formula & space group & case & method & remark & result & measured \\
\hline
Sr2Hf3O8 & C2/m & - & r²SCAN with the gap of HSE06, with independent particles & - & thin-film extinction coefficient (k) at λ = 365 nm 0.00; 365 nm refractive index (RI) of the film 2.05 & - \\
α-BiFeO$_3$ & - & temperature: 300 & PBEsol & without scattering by spins & largest eigenvalue of the κ$_l$ tensor at 300 K (Peierls–Boltzmann equation, DFT-PBEsol) 3.95 W/(m K); PBEsol-BTE mean phonon thermal conductivity at 300 K neglecting phonon-isotope scattering 3.92 W/(m K); PBEsol lattice thermal conductivity κ$_a$ at T = 300 K from the Peierls–Boltzmann equation 3.95 W/(m K); κ$_{ph}$,b (300 K, PBEsol BTE) 3.95 W/(m K); c-axis lattice thermal conductivity at 300 K (BTE, PBEsol) 3.85 W/(m K) & thermal conductivity 2.17 W/(m K) (295 K, optothermal Raman thermometry) \\
Cs$_2$ThTe$_3$ & #12 & - & HSE06 & - & calculated E$_g$ (direct) 2.80 eV; calculated band gap including spin-orbit coupling 2.55 eV; mass per unit volume 5.28 g/cm³; energy above the lowest-energy combination of other phases -46 meV atom⁻¹ & - \\
Mg$_2$HgTe$_3$ & #9 & - & HSEsol & - & net spin moment 0.0 μB/atom & - \\
TiReSi & #189 & - & r2SCAN & - & ω$_p$,mid/ω$_p$,max (principal values) 0.54; flat-surface solar absorptance 46 %; luminous transmittance in daylight (200 nm film) 0.00 %; plasmonic FOM (−Re ε/Im ε) at 555 nm 0.00; reflectance R at λ = 555 nm 59 %; variation of reflectance R with polarisation at 555 nm 4 points & - \\
Y$_3$SbSe$_2$ & #71 & - & r2SCAN & - & B$_0$ 75 GPa & - \\
stannite Cu2CdSiTe4 & I-42m & - & strained cells' stresses (r²SCAN) & - & longitudinal elastic modulus (AMSET input) 85 GPa & - \\
La2S3 & Pnma & wavelength: 670, thickness: 2000, diameter: 20, bias: 3, gap: HSE06, bands: semilocal, electron mobility: 30 & HSE06, with r²SCAN's spin-orbit correction & with an input set by hand & calculated band gap energy E$_g$ of the photodiode material 1.57 eV & - \\
MoIrSi & #62 & - & r2SCAN & - & E$_f$ -0.6 eV per atom & - \\
Ho$_2$SnI$_2$ & #166 & - & r²SCAN+rVV10 & - & E$_f$ -1.3 eV per atom & - \\
SrZrSe$_3$ & #62 & (101) surface & r2SCAN & - & γ$_{surf}$ 0.3 J m-2 & - \\
TiMo$_2$C$_2$ & #15 & - & r2SCAN & - & E$_f$ -0.4 eV per atom & - \\
ScGeTe$_4$ & #36 & - & HSE06 & - & calculated VBM–CBM gap 0.0 eV & - \\
Zr$_2$TcCo & #225 & (110) surface & r2SCAN & - & γ$_{surf}$ 2.2 J m-2 & - \\
Al$_2$BiAs & #122 & - & Boltzmann equation in r²SCAN+rVV10 & - & relative coherence contribution to the lattice thermal conductivity at 300 K (BTE, r2SCAN) 0.53 %; lattice thermal conductivity anisotropy ratio κ$_{max}$/κ$_{min}$ at 300 K (BTE, r2SCAN) 1.18; minimum over directions of the lattice thermal conductivity κ$_l$ at 300 K from r2SCAN Boltzmann transport 17.18 W/(m K); mean relative phonon linewidth at 300 K (BTE, r2SCAN) 0.35 %; average lattice thermal conductivity at 300 K from the Boltzmann transport equation with r2SCAN 19.30 W/(m K) & - \\
Bi$_2$OSe$_2$ & #12 & temperature: 600, bands: hse06, carriers: electrons, doping: 19 & r²SCAN's bands fitted to HSE06's (without spin-orbit coupling) & - & HSE06 bandgap used in the calculation 1.41 eV & - \\
HfCu & P4/nmm & (101) surface & r²SCAN+rVV10 & - & γ$_{surf}$ 2.4 J m-2 & - \\
Li$_2$MgHfS$_4$ & #119 & - & phonons at Γ and the response to a field (r²SCAN+rVV10) & - & static permittivity entered in the AMSET transport calculation 42.6; effective polar-optical-phonon (POP) energy 34 meV & - \\
wurtz-stannite Ag$_2$CdGeS$_4$ & - & - & r2SCAN & - & B$_0$ 59 GPa & - \\
SrCu$_2$GeS$_4$ & #154 & (0001) surface & r2SCAN & - & γ$_{surf}$ 0.6 J m-2 & - \\
BaTe$_3$ & #113 & - & r²SCANh & - & calculated VBM–CBM gap 1.6 eV & - \\
Hf2O & P-31m & - & r2SCAN & - & intraband plasma energy at the r2SCAN level 2.65 eV; 300 K resistivity of 8-nm-wide square nanowires calculated with the r²SCAN functional 36.2 micro-ohm cm; electrical resistivity due to phonon scattering at 77 K, calculated with Ziman's formula and the r2SCAN functional 5.55 micro-ohm cm; τ$_{Drude}$ (300 K, r2SCAN) 19.8 fs; r2SCAN phonon-limited TCR at 300 K 0.372 % per K; resistivity anisotropy ρ$_{max}$/ρ$_{min}$ 2.36 & - \\
Nb$_5$Ge$_3$C & #193 & (21$\bar{3}$0) surface & r2SCAN & - & γ$_{surf}$ 2.2 J m-2 & - \\
Cu$_2$InAlS$_4$ & #82 & - & HSE06 & - & calculated VBM–CBM gap 2.1 eV & - \\
Rb$_2$HgSnSe$_4$ & #121 & - & Boltzmann equation in r²SCAN+rVV10 & - & relative coherence contribution to the lattice thermal conductivity at 300 K (BTE, r2SCAN) 12.10 %; lattice thermal conductivity anisotropy ratio κ$_{max}$/κ$_{min}$ at 300 K (BTE, r2SCAN) 1.97; minimum over directions of the lattice thermal conductivity κ$_l$ at 300 K from r2SCAN Boltzmann transport 0.57 W/(m K); mean relative phonon linewidth at 300 K (BTE, r2SCAN) 5.10 %; average lattice thermal conductivity at 300 K from the Boltzmann transport equation with r2SCAN 0.76 W/(m K) & - \\
Sc$_3$GeS$_2$ & #12 & spin-orbit: if heavy & isotropic Eliashberg theory in r²SCAN & - & superconducting critical temperature T$_c$ (isotropic Migdal–Eliashberg, r2SCAN, with any spin–orbit coupling correction) 0.0 K & - \\
ZnIn2SnO6 & R3 & - & r2SCAN & - & rigidity modulus 69 GPa; Young's modulus (Y) 184 GPa & - \\
Mg$_2$RuGe & #194 & - & r²SCAN+rVV10 & - & volume per atom 17 Å³ per atom & - \\
TlBi2O6 & P42/mnm & (210) surface & r2SCAN & - & γ$_{surf}$ 0.8 J m-2 & - \\
Sc6Ni16Ge7 & Fm-3m & - & r2SCAN & the magnetic order is undecided & net spin moment 0.0 μB/atom & - \\
Sc$_4$C$_2$As & #63 & - & PBEsol & the magnetic order is undecided & net spin moment 0.1 μB/atom & - \\
Bi$_2$SnS$_4$ & #166 & - & AMSET without the carriers' screening of phonons (r²SCAN's bands fitted to HSE06's, with spin-orbit coupling) & - & AMSET electron drift mobility at T = 600 K 40 cm2/V·s; n-type PF_max at 600 K calculated with AMSET 2.8 μW/(cm K²); S (AMSET, n$_e$ = 10¹⁹ cm⁻³, T = 600 K) -213 μV K⁻¹; maximum figure of merit zT under electron doping at 600 K using an assumed lattice thermal conductivity 0.15; electron drift mobility along the second-best axis at T = 600 K from AMSET 53 cm2/V·s; polar optical phonon scattering rate of electrons in the pure crystal at 600 K 135.5 per ps & - \\